Calculated properties

1. LiPtCu (Imma): PBE crystallographic density D_x 9.644 g cm⁻³, mean NN distance 2.625 Å, lattice parameter along the a axis 4.865 Å, b 5.313 Å, unit-cell edge length c 7.076 Å, ⟨d⟩ from the Pt site to its 12 NNs 2.746 Å
2. Fe5Co3Ni2 (Cmmm, no. 65): MACE-MPA-0 (machine-learned potential) (remark: doubtful: it relaxed to a cell whose proportions differ from the given one's by over 8%) wavenumber of the lowest-lying optical phonon at the Brillouin zone centre (negative if imaginary) 14.86 cm^-1
3. In6P5As (P3m1, no. 156): PBEsol formation energy from the elements -0.20 eV atom⁻¹
4. Pb2F2ClBr (P4mm, no. 99), uniaxially strained by -1.5% along [100]: PBE energy relative to the unstrained structure 0.698 meV atom⁻¹, stress along the uniaxial loading direction (positive for tension) -0.671 GPa
5. CaCu5-type LaCo5 (P6/mmm), +2% biaxial strain in the (0001) plane, other dimensions held: PBEsol net magnetic moment μ 1.19 Bohr magnetons per atom; vs observed: unstrained LaCo5 (P6/mmm): saturation moment per atom 1.41 μB (4.2 K, magnetization)
6. BaSnRu2O6 (Imm2, no. 44): HSEsol net magnetic moment μ 0.40 Bohr magnetons per atom
7. TaMo2N3 (P-3m1, no. 164), +0.75% biaxial strain parallel to (10-10): PBE average DOS within approximately ±0.4 eV of the Fermi level 0.421 states/eV per atom
8. SbTaP2I2 (P-6m2, no. 187), at p = 2 GPa: PBE+D3(BJ) cell volume per atom 25.3 Å3/atom
9. MnFePdNi5 (Pmm2, no. 25): PBEsol formation energy from the elements -0.08 eV atom⁻¹
10. Mg3Co3MnO8 (R-3m): r2SCAN largest on-site spin moment 2.960 μ_B
11. wurtzite AlSb: PET-OMat-S (machine-learned potential) second-order elastic constant C44 24.29 GPa
12. In2Te3, sheet, on the lattice of Sb2Te3: PBEsol mean NN distance 2.792 Å, geometric thickness (center to center of the outermost atoms) 5.646 Å, first-shell ⟨d⟩ at the In site 3.024 Å
13. In3ScAl2N6 (P31m), -2.4% uniaxial strain along [11-20]: PBE energy relative to the unstrained structure 4.336 meV atom⁻¹, stress along the uniaxial loading direction (positive for tension) -4.081 GPa
14. MgAl2SnO6 (R32, no. 155): MACE-MPA-0 (machine-learned potential) cell volume per atom 9.9 Å3/atom
15. Fe3Co2Ni (P4/mmm), +3% uniaxial strain along [001]: PBE (remark: doubtful: the average over energy may be far from the value at the Fermi level itself, and can even change the other way) average DOS within approximately ±0.2 eV of the Fermi level 1.038 states/eV per atom, spin polarization near the Fermi level -72.76 %
16. CsH2AsO4 (P21/m), +1% uniaxial strain along [100], other dimensions held: PBE (remark: doubtful) hole effective mass m_h* harmonically averaged over directions 5.730 mₑ
17. PtSSe, 2D sheet: HSE06@PBE calculated minimum vertical band gap 2.323 eV
18. ZrHf3Si4 (Pm, no. 6): LDA (remark: doubtful: it includes the strain energy of another functional's geometry) formation energy from the elements -0.92 eV atom⁻¹
19. Al2AsBi (P3m1, no. 156), at the lattice parameters of Al2AsSb: PBE0 calculated energy gap 1.03 eV
20. Mo2SSe2Te (P-3m1): MACE-MPA-0 (machine-learned potential) (remark: doubtful: it includes the strain energy of another functional's geometry) formation energy from the elements -0.56 eV atom⁻¹
21. CdGeS2 (I4/mcm, no. 140): optB88-vdW calculated energy gap 0.00 eV
22. ZrHf3O8 (Pmmm): PBEsol cell volume per atom 12.4 Å3/atom
23. Fe5Co4Pd (P4/mmm, no. 123), +2% biaxial strain parallel to (001): vdW-DF-C09 (remark: doubtful: the k-mesh, or the interpolation on it, may be too coarse) average DOS within approximately ±0.2 eV of the Fermi level 0.789 states/eV per atom, spin polarization near the Fermi level -61.23 %
24. HgZn3Te4 (P3m1, no. 156): Stillinger-Weber (force field) B_0 49 GPa
25. PtSn3S5Se3 (Pm, no. 6): MACE-MPA-0+D3(BJ) (machine-learned potential) formation energy from the elements -0.46 eV atom⁻¹
26. TiCr3O6 (R3): r2SCAN (remark: doubtful) cell volume per atom 9.9 Å3/atom
27. WMoO6 (Amm2): PBE calculated minimum vertical band gap 1.503 eV
28. GaAlAsSb (Pmm2, no. 25): PET-OMat-S (machine-learned potential) formation energy from the elements -0.24 eV atom⁻¹
29. cubic CsSnBr3 (Pm-3m, no. 221): PBEsol0 calculated energy gap 1.95 eV
30. Sn3Ge2Si (P3m1): PBE0 calculated energy gap 0.00 eV
31. TaVN2 (P-6m2, no. 187), -2% biaxial strain parallel to (0001): r2SCAN strain along the (0001) plane normal 0.662 %
32. Ga2AlN3 (Immm): PBEsol lattice parameter along the a axis 2.947 Å, b 4.166 Å, unit-cell edge length c 8.845 Å, crystallographic density D_x 6.376 g cm⁻³, mean NN distance 2.066 Å, minimum first-shell distance around N 2.049 Å